{"compound": "orthorhombic molybdenum diphosphide (MoP2)", "space_group": "Cmc2_1, no. 36", "system": "-1% uniaxial deformation along [100]", "method": "r2SCAN meta-GGA", "longest distance from Mo to its first shell of neighbours [Å]": 2.509, "mean transverse strain [%]": 0.210}
{"compound": "orthorhombic AgAuCuVTe4", "space_group": "P222, no. 16", "method": "r2SCAN meta-GGA", "calculated band gap [eV]": 0.5}
{"compound": "orthorhombic Al3GaC2O2", "space_group": "Fmm2, no. 42", "system": "+1.6% uniaxial deformation along [010]", "method": "LDA (VWN)", "calculated band gap [eV]": 1.0}
{"compound": "rhombohedral MgBiO3", "space_group": "R-3, no. 148", "system": "biaxially strained by -1% in the (10-10) plane", "method": "HISS", "calculated band gap [eV]": 2.8}
{"compound": "hexagonal SrPt2Hg3", "space_group": "P6/mmm, no. 191", "method": "HSE06 hybrid DFT", "bulk modulus [GPa]": 86}
{"compound": "tetragonal CdCuOS", "space_group": "P4/nmm, no. 129", "system": "biaxially strained by -1.5% in the (100) plane", "method": "SevenNet-0 (machine-learned potential)", "lowest optical phonon at the zone centre (negative if imaginary) [cm⁻¹]": 27.74}
{"compound": "rhombohedral Hf2Cr3Mn", "space_group": "R-3m, no. 166", "system": "uniaxial [11-20] strain of +3.6%, laterally clamped", "method": "HSE06 hybrid DFT", "remark": "without LO-TO splitting", "highest zone-center phonon [cm⁻¹]": 323}
{"compound": "tetragonal Na2AlGaSe4", "space_group": "I-4, no. 82", "method": "MS2", "remark": "doubtful: it includes the strain energy of another functional's geometry", "formation energy [eV per atom]": -1.0}
{"compound": "NbRhSn half-Heusler", "method": "HSE06 hybrid DFT", "calculated band gap [eV]": 1.3}
{"compound": "BaVN3", "space_group": "Cmcm", "method": "HSE12s", "remark": "doubtful", "calculated band gap [eV]": 0.5}
{"compound": "tetragonal K2CdSnS4", "space_group": "I-42m, no. 121", "system": "external pressure of 3 GPa", "method": "r2SCAN meta-GGA", "static dielectric constant": 8}
{"compound": "tetragonal TaWGeSi3", "space_group": "P4mm, no. 99", "system": "+1.6% biaxial strain in (100), no Poisson relaxation", "method": "PET-MAD-S 1.6 (machine-learned potential)", "energy relative to the unstrained cell [meV/atom]": 10.12, "mean in-plane stress, positive in tension [GPa]": 6.849}
{"compound": "trigonal In5AlP3As3", "space_group": "P3m1, no. 156", "method": "DFT (PBEsol)", "bulk modulus [GPa]": 63}
{"compound": "TaMoN2", "space_group": "P321", "method": "DFT (PBEsol)", "remark": "doubtful", "phonon-limited resistivity at 300 K [μΩ cm]": 134}
{"compound": "orthorhombic Mg2GaAsN4", "space_group": "Pmn2_1, no. 31", "method": "r2SCAN meta-GGA", "highest zone-centre vibration of the computed cell [cm⁻¹]": 788.7}
{"compound": "orthorhombic yttrium indium oxide", "system": "external pressure of 3 GPa", "lab value": "YInO3 (P63cm) at ambient pressure: volume 13.86 Å³/atom (diffraction)", "method": "PET-MAD-S 1.6+D3(BJ) (machine-learned potential)", "volume [Å³ per atom]": 13}